Computed values

formula  space group  system  functional  remark  result  experimental value
Rb2TeI6  Fm-3m  -  PBE+D3  -  enthalpy of formation -0.78 eV/atom  -
permingeatite (Cu3SbSe4)  -  -  PBEsol  -  lattice parameter a 5.628 Å; unit-cell parameter c 11.180 Å  a = 5.654 Å
LiZnPO4  Cc  -  revPBE+D3  -  lattice parameter a 17.325 Å; lattice constant b 9.734 Å; unit-cell parameter c 16.975 Å; unit-cell angle β 111.37 degrees  -
CrS  #15  -  HSE06+D3  D3 may have made this false  lattice parameter a 3.778 Å; lattice constant b 5.806 Å; unit-cell parameter c 5.994 Å; unit-cell angle β 100.92 degrees  -
hexagonal Ti5Si3  -  -  LAK  -  lattice parameter a 7.491 Å; unit-cell parameter c 5.149 Å  a = 7.444, c = 5.143 Å (hexagonal)
sellaite (MgF2)  -  -  r²SCAN, harmonic  without LO-TO splitting  highest phonon wavenumber at q = 0 (without LO–TO splitting) 517 cm-1  highest zone-centre phonon 511.2 cm⁻¹ (rutile, single crystal, 300 K, Raman spectroscopy)
zircon-type YAsO4  #141  -  revTPSS  -  calculated smallest valence-to-conduction band separation at the same k-point 4.21 eV  -
cubic double perovskite TaYBa2O6  -  -  r2SCAN  -  calculated smallest valence-to-conduction band separation at the same k-point 4.00 eV  band gap 4.6 eV (powder, diffuse reflectance)
gamma-Ge3N4  Fd-3m  -  r2SCAN  -  enthalpy of formation 0.01 eV/atom  Ge3N4 (phase not stated): formation enthalpy -65.3 kJ/mol (298 K)
K2MgC2O6  #166  -  B3LYP  -  elastic stiffness coefficient c33 53.7 GPa; elastic stiffness coefficient c44 14.3 GPa; elastic stiffness coefficient c66 52.2 GPa  -
B19 TiPd  Pmma  -  rVV10  -  spin contribution to the Ti magnetic moment 0.00 μB  -
Li2MoO6Te  #14  -  rVV10  -  volume per atom 12.4 Å^3/atom  volume 12.17 Å³/atom (293 K, diffraction)
Ni3Nb  #59  -  OFR2  -  enthalpy of formation -0.32 eV/atom  formation enthalpy -130 kJ/mol (give or take 0.049, by calorimetry)
tetragonal USi2  -  -  revPBE  -  lattice parameter a 3.929 Å; unit-cell parameter c 14.265 Å  a = 3.922, c = 14.154 Å (diffraction)
BaAl4Se7  Pc  on the r2SCAN+rVV10 structure  HSE06 with spin-orbit coupling  -  calculated band gap Eg 3.32 eV  -
cotunnite-type SrH2  -  -  HSE06+D3  -  volume per atom 14.0 Å^3/atom  volume 14.93 Å³/atom (293 K, diffraction)